PET-OMAD-S (machine-learned potential) predicts that AlGaInScSe6 (space group #146) has a volume of 22.6 Å³/atom. PBE gives α-Sn a volume of 36.8 Å³/atom. Experiment gives it a volume of 34.19 Å³/atom (diffraction). rev-vdW-DF2 predicts that α-SnSe (space group #62) has a volume of 27.5 Å³/atom. As measured, SnSe (Fm-3m) has a volume of 27.27 Å³/atom (diffraction). PBE+D3(BJ) gives zirconium tin selenide (ZrSnSe4) (space group #10) a volume of 25.0 Å³/atom. MACE-MPA-0 (machine-learned potential) predicts that GeHf2SnO8 (space group #115) has a volume of 27.7 Å³/atom. PBEsol predicts that cobalt nickel platinum boride (Co4Ni3PtB4) (space group #38) has a volume of 8.9 Å³/atom. PET-OMat-S (machine-learned potential) gives ordered InP0.5Sb0.5 (space group #156) a volume of 31.4 Å³/atom. PET-OMat-S (machine-learned potential) predicts that AlGaIn2P3Sb (space group #25) has a volume of 25.6 Å³/atom.